With PBEsol0+SOC, we obtain for fergusonite LuNbO4 in C2/c (+2% biaxial strain in the (001) plane, other dimensions held) a theoretical bandgap energy of 6.04 eV. With r2SCAN+D3(BJ), we obtain for ordered BCl₀.₅Br₂.₅ in #6 (at 4 GPa) a theoretical bandgap energy of 3.57 eV. Calculations on C3IN in P21/m (at 6 GPa) with HSE06+D3 yield a theoretical bandgap energy of 3.17 eV. With WC, we obtain for the copper oxide CuO in #131 (-1.6% uniaxial strain along [100]) a theoretical bandgap energy of 0.00 eV. Calculations on ordered Sr₀.₅Ca₀.₅Br₂ in #65 (on the lattice of SrCaCl4) with TASK yield a theoretical bandgap energy of 6.59 eV. Calculations on Ti₂FeIr₂PdAl₂ in #115 (+1% biaxial strain in the (001) plane) with DFT-PBEsol yield a theoretical bandgap energy of 0.00 eV. Calculations on Bi₃SbS₄Br₄ in #1 with rVV10 yield a theoretical bandgap energy of 1.11 eV. With DFT-HSE06, we obtain for Cd₂Zn₂STe₃ in #38 a theoretical bandgap energy of 1.18 eV. With HISS, we obtain for SrCu₂SiS₄ in #121 (+3.6% biaxial strain in the (001) plane) a theoretical bandgap energy of 2.75 eV. As measured, unstrained SrCu2SiS4 (P3121) has a band gap of 3.04 eV (powder, 295 K, diffuse reflectance). With AM05, we obtain for Nb2B3 in Imm2 (on the lattice of W2B3) a theoretical bandgap energy of 0.00 eV. Calculations on the tungsten titanium molybdenum telluride WTiMo₂Te₈ in #25 with mBEEF yield a theoretical bandgap energy of 0.00 eV. Calculations on the calcium scandium telluride CaSc₂Te₃ in #164 (on the lattice of CaY2Te3) with DFT-HSE06 yield a theoretical bandgap energy of 0.00 eV. Calculations on the palladium silicide Pd₄Si in #65 with DFT-HSE06 yield a theoretical bandgap energy of 0.00 eV. Calculations on SrCO₃ in #11 with DFT-HSE06 yield a theoretical bandgap energy of 6.52 eV. With WC, we obtain for the iron cobalt germanide FeCo₄Ge₃ in #123 a theoretical bandgap energy of 0.00 eV. Calculations on CdAl₄P₄Te in #160 with mBEEF yield a theoretical bandgap energy of 0.69 eV.